Computed values

* ordered BeS0.5Te0.5 in I-42d: DD-RSH-CAM calculated Eg^dir 3.309 eV
* magnesium metagermanate in R32: HSE06 hybrid DFT calculated Eg^dir 5.123 eV [expt.: MgGeO3 (Pbca): optical gap 5.68 eV (polycrystal, 295 K, diffuse reflectance)]
* Li2BeZnSb2 in P-4m2: r2SCAN meta-GGA calculated Eg^dir 1.166 eV
* NaIBr2 in P63/mmc: HSE06 hybrid DFT calculated Eg^dir 2.357 eV, harmonic average of the effective mass of holes over crystal directions 1.555 m0, Hill-averaged shear modulus GH 2.45 GPa, Hill-averaged Young's modulus 6.87 GPa, C11 12.26 GPa, C12 6.00 GPa
* LuMoO4Br in P-1, +1.6% uniaxial strain along [001], other dimensions held: DD-RSH-CAM+SOC calculated Eg^dir 4.629 eV
* chalcopyrite copper gallium diselenide in I-42d, -1.6% uniaxial strain along [100]: DD-RSH-CAM calculated Eg^dir 1.797 eV [expt.: unstrained CuGaSe2 (chalcopyrite, I-42d): band gap 1.68 eV]
* ordered InP0.75As0.25 in R3m: LC-ωPBE calculated Eg^dir 5.316 eV
* B2ClBr5 in Pm, at 8 GPa: vdW-DF calculated Eg^dir 3.200 eV
* calcium indate in Fd-3m, -1.2% biaxial strain in the (001) plane: TASK calculated Eg^dir 3.888 eV [expt.: unstrained CaIn2O4 (orthorhombic, Pnma): band gap 3.88 eV (powder, diffuse reflectance)]
* KCuCl2 in I-42d, +1.5% biaxial strain in the (001) plane: HSE06 hybrid DFT calculated Eg^dir 2.982 eV
* cubic perovskite cesium magnesium chloride in Pm-3m, at 1 GPa: HSE06 hybrid DFT calculated Eg^dir 5.840 eV [expt.: CsMgCl3 (P63/mmc) at ambient pressure: band gap 8.5 eV]
* PNO2Cl6 in C2/m: DFT-LDA calculated Eg^dir 0.838 eV
* Ag8SF6 in R-3, +1.5% biaxial strain in the (10-10) plane: HSE06 hybrid DFT calculated Eg^dir 1.291 eV
* Ba2MgSeO6 in Fm-3m: HSE06 hybrid DFT calculated Eg^dir 2.887 eV, Hill-averaged shear modulus GH 77.24 GPa, Hill-averaged Young's modulus 193.2 GPa, C11 190.5 GPa, C12 98.69 GPa, C44 109.4 GPa
* BaSrScNbO6 in Cm, +1% biaxial strain in the (001) plane: DFT (PBEsol) calculated Eg^dir 2.906 eV
* RbNbSe3 in Cmc21, +2% biaxial strain in the (001) plane: HSE06 hybrid DFT calculated Eg^dir 0.572 eV, E_strain 2.296 meV per atom, mean in-plane normal stress in the tension-positive convention 0.581 GPa